Calculated properties

Within r²SCAN+U, TiNbO4 in P-1 is found to have a conduction-band effective mass of 1.90 m_0.
Within r²SCAN+U, CaAg3Ni4O12 in Im-3 is found to have a site-projected magnetic moment of Ni of 1.07 μ_B and a site-projected magnetic moment of O of -0.11 μ_B.
triclinic KMgS2O8 in P-1 was studied in r²SCAN shifted to the HSE06 gap, where its computed onset energy in excess of the band gap Eg equals 0.06 eV, its photon energy hν at the 10 per micron onset of direct absorption equals 0.91 eV, its 589 nm absorption coefficient due to k-conserving transitions equals 0.00 per μm and its ideal solar cell efficiency for a 0.5 μm thick absorber with direct absorption only equals 16.7 %.
Within r²SCAN, orthorhombic Gd2GeO5 in Pnma is found to have a valence band effective density of states Nv at 300 K of 3.1e+20 cm^-3, a ΔE to next VB (same spin) of 0.01 eV and an energy offset to the valence-band maximum of the other spin channel of 0.06 eV.
MgMn2O4 in Cc was studied in r²SCAN+U, where its modulus of rigidity (G) equals 64.3 GPa, its Young's modulus equals 171 GPa, its Poisson's ratio equals 0.33, its theoretical density equals 4.38 g/cm^3, its K equals 164 GPa and its elastic anisotropy index Aᵁ equals 0.80. Measurements on MgMn2O4 (tetragonal spinel, I41/amd) find a bulk modulus of 155.1 GPa (high-pressure synchrotron powder XRD).
monoclinic SiBr3 in C2/m was studied in r²SCAN+rVV10, where its first-neighbor distance r(Si–Br) equals 2.20 Å.
LaNi2Al9 in I41/amd was studied in r²SCAN, where its ε1 at 633 nm equals -7.2 and its imaginary relative permittivity (2nk) at 633 nm equals 28.
Within r²SCAN, orthorhombic Zn4AgPt3 in Pmmm is found to have a 5d orbital population per Pt atom (occupied states) of 9.3, a platinum 5d band centre (filled states only, Fermi level at zero) of -3.48 eV, a 4d orbital population per Ag atom (occupied states) of 9.9, a silver 4d band centre (filled states only, Fermi level at zero) of -5.64 eV, a 3d orbital population per Zn atom (occupied states) of 10 and a zinc 3d band centre (filled states only, Fermi level at zero) of -7.62 eV.